DFT results

[PBE] SnWO5 [Pmc21], +1.6% biaxial strain in the (100) plane, other dimensions held: energy relative to the unstrained cell = -0.107 meV/atom, mean in-plane stress, positive in tension = 0.247 GPa
[PW91] CrMo₂N₆Zr₃ [P3m1, no. 156] (remark: not the ground state): density of states within about 0.4 eV of the Fermi level = 0.432 states/eV per atom, spin polarisation near the Fermi level = 9.37 %, largest spin moment on one atom = 2.191 μB
[PBEsol] Ga₂InO₆Sc [P-3m1, no. 164], -2% biaxial strain in the (10-10) plane: energy relative to the unstrained cell = 8.388 meV/atom, mean in-plane stress, positive in tension = -5.742 GPa
[PBE+U] Fe₈MnO₁₆Zn₃ [P-4m2, no. 115]: lattice constant a = 6.054 Å, lattice constant c = 8.567 Å
[PET-OMat-S (machine-learned potential)] Ru3Ga [Fm-3m] (remark: without LO-TO splitting): top optical phonon = 199 cm-1
[PBE] AlCo₈Cr₄Ga₃ [R-3m, no. 166]: largest spin moment on one atom = 1.620 μB
[PBE+D3(BJ)] CuO [P6₃/mmc, no. 194], at 0.5 GPa: volume = 12.4 Å³/atom; vs experimental value: CuO (C2/c) at ambient pressure: volume = 9.85 Å³/atom (diffraction)
[HSE06] Sr2CdP2 [Ibam]: theoretical band gap = 1.68 eV
[r²SCAN] monoclinic P₂W, at 4.5 GPa: density of states within about 0.2 eV of the Fermi level = 0.250 states/eV per atom
[r²SCAN] TiW2Ta2 [Cm], -3.6% uniaxial strain along [001]: density of states within about 0.2 eV of the Fermi level = 1.036 states/eV per atom
[PBE] Al₂CGeZn [P3m1, no. 156]: volume = 16.9 Å³/atom
[PBEsol] Co₃Mn₃Pt₂ [P-4m2, no. 115]: net moment = 1.77 μB/atom
[PBEsol] Bi₄Sb₂Se₉, two-dimensional crystal: theoretical band gap = 0.53 eV
[PBEsol] tetragonal BaTiO3 [P4mm], -2% biaxial strain in the (110) plane (remark: doubtful): longest distance from Ba to its first shell of neighbours = 2.839 Å
[WC] wurtzite SeZn [P6₃mc, no. 186], -3% biaxial strain in the (0001) plane: mean electron mass = 0.09 m_e; vs experimental value: unstrained SeZn (F-43m): electron mass = 0.16 m_e (298 K, density-of-states)
[MS2] HfO₄Zr [P4/mmm, no. 123]: theoretical smallest direct gap = 3.678 eV